Calculated properties

Task: estimate the DFT-LDA result for Co3AuSb12 (R-3, no. 148).
Answer: average volume per atom 23.4 Å³/atom

Q: What does r²SCAN give for TaNb4Se2S2 (C2/m, no. 12)?
A: The average volume per atom is 18.0 Å³/atom.

Q: What does r2SCANh give for BaZn2O3 (Immm, no. 71)?
A: The average volume per atom is 13.2 Å³/atom.

Q: What does HSE give for La2SnO (P4/nmm, no. 129)?
A: The average volume per atom is 30.5 Å³/atom.

Task: estimate the r²SCAN result for ordered Mg0.75Cd0.25S (Pmn2_1, no. 31).
Answer: average volume per atom 23.3 Å³/atom

Experiment gives ZrVSi (P4/nmm) a volume of 16.41 Å³/atom (diffraction).
Task: estimate the r2SCAN+D4 result for ZrVSi (P4/nmm, no. 129).
Answer: average volume per atom 16.2 Å³/atom

Q: What does r2SCAN+rVV10 give for arsenopyrite-type RuAsS?
A: The average volume per atom is 16.1 Å³/atom.

Task: estimate the r²SCAN result for V2ReC (P63/mmc).
Answer: average volume per atom 11.6 Å³/atom